BiSb3Te6 in Cm, neutral Te vacancy (site 2 of 6), 30-atom cell; PBE+D3(BJ); calculated widest gap near the Fermi level: 0.239 eV; calculated gap between filled and empty levels: 0.239 eV [lab value: undoped BiSb3Te6 (alloy, R-3m): band gap 0.17 eV (FTIR absorption edge)]
MgO in Fm-3m, F substituting for O, 25% F; r2SCAN+D3(BJ); calculated widest gap near the Fermi level: 3.788 eV; calculated gap between filled and empty levels: 0.000 eV [lab value: undoped MgO (Fm-3m): band gap 7.8 eV (direct)]
Mg3FCl5 in P3m1; HSE06@PBE; calculated widest gap near the Fermi level: 6.063 eV; calculated gap between filled and empty levels: 6.063 eV
Li2SbNbO6 in R3, neutral Nb-on-Sb antisite, 40-atom cell; HSE06@PBE; calculated widest gap near the Fermi level: 4.743 eV; calculated gap between filled and empty levels: 4.743 eV
Na2LiSbO4 in P-6m2, neutral lithium on the sodium site, -1% biaxial epitaxial strain on (0001) (ordered-phase indexing), 32-atom simulation cell; DFT-PBEsol; calculated widest gap near the Fermi level: 0.270 eV; calculated gap between filled and empty levels: 0.000 eV
ilmenite-type lithium niobate in R-3; DFT (LDA); calculated widest gap near the Fermi level: 3.918 eV; calculated gap between filled and empty levels: 3.918 eV [lab value: LiNbO3 (R3c): optical gap 3.8 eV (single crystal, onset of fundamental absorption, approximate)]
La2TaNbO8 in C2, Y substituting for La (site 1 of 2), 1 in 4; HSE06@PBE; calculated widest gap near the Fermi level: 5.785 eV; calculated gap between filled and empty levels: 5.785 eV
ordered Hf0.5Zr0.5O2 in P-4m2, neutral oxygen vacancy (next to 2 Hf), 24-site supercell; DFT-PBEsol; calculated widest gap near the Fermi level: 2.787 eV; calculated gap between filled and empty levels: 1.168 eV
Ga2Al2GeO8 in C2/m, nitrogen-on-oxygen substitution (next to 2 Al), on 1 of 16 sublattice sites; HSE06@PBE (remark: doubtful); calculated widest gap near the Fermi level: 3.236 eV
cubic potassium tantalate, neutral tantalum vacancy, 35-site supercell; DFT-HSE06; calculated widest gap near the Fermi level: 1.824 eV; calculated gap between filled and empty levels: 0.000 eV; net spin moment of the cell: 5 μB; largest spin moment on one atom: 0.604 μB [lab value: undoped KTaO3 (Pm-3m): band gap 3.6 eV (powder, diffuse reflectance absorption spectroscopy)]
WMoS2Se2 in P3m1, Te substituting for Se (site 1 of 4), 1 in 16; r2SCAN+D3(BJ); calculated widest gap near the Fermi level: 0.694 eV; calculated gap between filled and empty levels: 0.694 eV [lab value: WMoS2Se2 (alloy, P63/mmc): optical gap 1.74 eV (nanostructure, UV-Vis absorbance)]
cesium hexachlororhenate in Fm-3m; DFT-r2SCAN; calculated widest gap near the Fermi level: 1.882 eV; calculated gap between filled and empty levels: 1.882 eV
ordered Mg0.6Zn0.4S in I4/mmm; DFT-PBE; calculated widest gap near the Fermi level: 0.680 eV; calculated gap between filled and empty levels: 0.680 eV
GeHf5N8 in I-4; r2SCAN+rVV10; calculated widest gap near the Fermi level: 2.127 eV; calculated gap between filled and empty levels: 2.127 eV
α-cristobalite SiO2 in P43212, Sb substituting for Si, 1 in 8; HSE06@PBE; calculated widest gap near the Fermi level: 3.252 eV; calculated gap between filled and empty levels: 1.874 eV; net spin moment of the cell: 1 μB; largest spin moment on one atom: 0.192 μB [lab value: undoped SiO2 (phase not stated): band gap 9.0 eV (300 K)]
HfZr3O8 in Amm2; r2SCAN0; calculated widest gap near the Fermi level: 6.938 eV; calculated gap between filled and empty levels: 6.938 eV
ordered Ge0.2Si0.8C in Cm; DFT-PBE; calculated widest gap near the Fermi level: 1.425 eV; calculated gap between filled and empty levels: 1.425 eV
beta-gallium nitride, neutral interstitial nitrogen, 32-site supercell; PBE+D3(BJ); calculated widest gap near the Fermi level: 1.045 eV; calculated gap between filled and empty levels: 0.000 eV [lab value: undoped GaN (zincblende, F-43m): band gap 3.3 eV (0 K)]
MgZn5O6 in R3; DFT (LDA); calculated widest gap near the Fermi level: 1.202 eV; calculated gap between filled and empty levels: 1.202 eV
fluorite-type SrCl2 in Fm-3m, Hg substituting for Sr, 1 in 16; DFT-r2SCAN; calculated widest gap near the Fermi level: 3.592 eV; calculated gap between filled and empty levels: 3.592 eV [lab value: undoped SrCl2 (Fm-3m): band gap 7.5 eV]
Mn5O8 in C2/m, neutral manganese vacancy (site 1 of 3), 26-site supercell; DFT-HSE06 (remark: doubtful: this method may have relaxed the cell to another structure than the given one); calculated widest gap near the Fermi level: 1.570 eV; calculated gap between filled and empty levels: 1.570 eV; net spin moment of the cell: 5 μB; largest spin moment on one atom: 3.929 μB
α-cristobalite germanium dioxide in P4_12_12; DFT-PBE; calculated widest gap near the Fermi level: 3.142 eV; calculated gap between filled and empty levels: 3.142 eV [lab value: GeO2 (rutile, P42/mnm): band gap 4.6 eV (single crystal, spectroscopic ellipsometry)]
SrMg2As2 in P-3m1, indium-on-magnesium substitution, (0001) biaxial strain ε_∥ = -3% (ordered-cell indexing), 8.33% In; DFT-PBE; calculated widest gap near the Fermi level: 1.120 eV; calculated gap between filled and empty levels: 0.000 eV
Pb3SnS4 in P4/mmm, neutral sulfur vacancy (next to 5 Pb and 1 Sn), 32-site supercell; PBE0; calculated widest gap near the Fermi level: 0.629 eV; calculated gap between filled and empty levels: 0.629 eV
MgCdZn4O6 in Pmm2, gallium-on-zinc substitution (site 2 of 2), on 1 of 8 sublattice sites; r2SCAN+rVV10; calculated widest gap near the Fermi level: 0.829 eV; calculated gap between filled and empty levels: 0.000 eV
monoclinic ZrO2 in P21/c, S substituting for O (4-fold site), 1 in 16; HSE06@PBE; calculated widest gap near the Fermi level: 4.752 eV; calculated gap between filled and empty levels: 4.752 eV [lab value: undoped ZrO2 (monoclinic, P21/c): band gap 5.83 eV (direct)]
zinc-blende SiGe in F-43m; mBJ; calculated widest gap near the Fermi level: 1.163 eV; calculated gap between filled and empty levels: 1.163 eV [lab value: Si0.5Ge0.5 (alloy, amorphous): optical gap 1.43 eV (film, hydrogenated a-Si,Ge:H, about 50 at.% Ge, magnetron sputtered, Tauc plot)]
W3MoSe4Te4 in Cm, neutral interstitial selenium, 24-site supercell; DFT-PBE (remark: doubtful: the moment doesn't fit the electron count, so bands are partly filled on this k-mesh); calculated widest gap near the Fermi level: 0.227 eV; calculated gap between filled and empty levels: 0.000 eV
Al5GaSb6 in Cm, silicon-on-aluminum substitution (site 2 of 3), doped with 6.67% silicon; DFT-PBE; calculated widest gap near the Fermi level: 0.475 eV; calculated gap between filled and empty levels: 0.000 eV
Si3Ge3N8 in Pm, C substituting for N (site 5 of 8), 6.25% C; PBE+D3; calculated widest gap near the Fermi level: 1.759 eV; calculated gap between filled and empty levels: 0.554 eV
Bi3SbTe6, neutral Te vacancy (site 1 of 6) in a sheet, 20-atom cell; PBEsol+D3; calculated widest gap near the Fermi level: 0.505 eV; calculated gap between filled and empty levels: 0.505 eV
titanium orthosilicate in F-43m; PBE0; calculated widest gap near the Fermi level: 6.636 eV; calculated gap between filled and empty levels: 6.636 eV